First-principles data

Crystal & Symmetry & Case & experiment & Method & Remark & Result \\
\hline
tetragonal Pd6PtMn7 & P4/mmm & - & - & GGA-PBEsol & - & spin polarization ratio near the Fermi energy -28.88 %; highest spin magnetic moment among all atomic sites 3.863 μ_B \\
orthorhombic Pt4GeSi3 & Pmc21 & - & - & PET-OMAD-S (machine-learned potential) & - & incompressibility 180 GPa \\
orthorhombic Ni5PtFe2 & Pmm2 & +3% uniaxial strain parallel to [001] & - & EAM (force field) & - & mean atomic volume 11 Å^3/atom \\
Zn2HfGeO6 & R3 & - & - & HSE06@PBE & - & calculated energy band gap 4.6 eV \\
tetragonal InAsAl2N4 & P-42m & - & - & r²SCAN & - & mean atomic volume 13 Å^3/atom \\
Fe13Sn3 & Pm-3m & at 10 GPa & - & GGA-PBEsol & - & N(E) within ~0.4 eV of EF 0.903 states/eV per atom; spin polarization ratio near the Fermi energy -18.19 %; highest spin magnetic moment among all atomic sites 2.542 μ_B \\
monoclinic PdCoGe2 & P21 & - & - & GGA-PBEsol & - & calculated energy band gap 0.0 eV \\
trigonal Ge3SSe2 & P-3m1 & - & - & GGA-PBE & - & incompressibility 60 GPa \\
NbSeTe & P-3m1 & on the lattice of MoSeTe & - & LDA & - & N(E) within ~0.2 eV of EF 1.181 states/eV per atom \\
1T-palladium ditelluride & - & at 3 GPa & PdTe2 (P-3m1) at ambient pressure: volume = 23.90 Å³/atom (113 K, diffraction) & GGA-PBE & - & mean atomic volume 24 Å^3/atom \\
hexagonal scandium mononitride & P63/mmc & - & ScN (Fm-3m): volume = 11.46 Å³/atom (diffraction) & LDA & - & mean atomic volume 13 Å^3/atom \\
1T-HfS2 & P-3m1 & - & band gap = 1.9 eV & HSE & - & calculated energy band gap 1.6 eV \\
orthorhombic FeNi & Fmmm & +2% uniaxial strain parallel to [100] & unstrained Fe0.5Ni0.5 (alloy, Fm-3m): ordered moment = 2.54 μB (single crystal, for Fe, 300 K, disordered, neutron scattering) & optB86b-vdW & - & N(E) within ~0.2 eV of EF 0.958 states/eV per atom; spin polarization ratio near the Fermi energy -53.07 %; highest spin magnetic moment among all atomic sites 2.561 μ_B \\
AuBr & - & sheet & - & HSEsol & - & calculated energy band gap 3.0 eV \\
monoclinic Ca4PNbS8 & C2/m & - & - & GGA-PBE & - & unit-cell parameter a 15.03 angstrom; lattice parameter b 4.750 angstrom; c-axis lattice parameter 9.400 angstrom; crystallographic density Dx 2.807 g/cc; average nearest-neighbor distance 2.527 angstrom; conventional unit cell angle β 107.6 degrees \\
cubic ferroferric oxide & - & biaxial ε∥ = +1.6%, (001) plane & - & r²SCAN & doubtful: the average over energy may be far from the value at the Fermi level itself, and can even change the other way & spin polarization ratio near the Fermi energy -75.92 % \\
tetragonal SnHfSr2O6 & I4/m & - & - & GGA-PBE & - & calculated energy band gap 4.2 eV \\
monoclinic Zn3As2S2Cl8 & C2/m & at 4 GPa & - & GGA-PBEsol & - & mean atomic volume 20 Å^3/atom \\
GeSb2SeTe3 & - & freestanding sheet & - & rSCAN & doubtful & conduction band minimum below the vacuum level 4.9 eV \\
hexagonal SnSc2CdO6 & P-6m2 & at 3 GPa & - & r²SCAN & - & unit-cell parameter a 3.517 angstrom; c-axis lattice parameter 12.04 angstrom; crystallographic density Dx 5.371 g/cc; average nearest-neighbor distance 2.032 angstrom; distance from scandium to the closest atom in its first coordination shell 2.095 angstrom; d_max from Sc to its first coordination shell 2.364 angstrom \\
tetragonal InScN2 & P4/mmm & - & - & GGA-PBE & - & elastic tensor component C33 270.5 GPa; elastic tensor component C44 126.1 GPa \\
rhombohedral Hg2SeTe & R3m & fixed Cd2SeTe cell & - & Stillinger-Weber (force field) & - & lowest Γ-point phonon frequency excluding acoustic modes (imaginary reported as negative) 41.25 cm⁻¹ \\
Mn6InZnN2 & P4/mmm & on the lattice of Mn6AgZnN2 & unstrained Mn6InZnN2 (alloy, Pm-3m): ordered moment = 2.49 μB (for Mn, 10 K, neutron powder diffraction) & GGA-PBEsol & - & N(E) within ~0.2 eV of EF 0.814 states/eV per atom; spin polarization ratio near the Fermi energy -22.36 %; highest spin magnetic moment among all atomic sites 1.295 μ_B \\
HfSnO4 & Cmmm & - & - & GGA-PBEsol & without LO-TO splitting & highest Γ-point phonon frequency 762 cm⁻¹ \\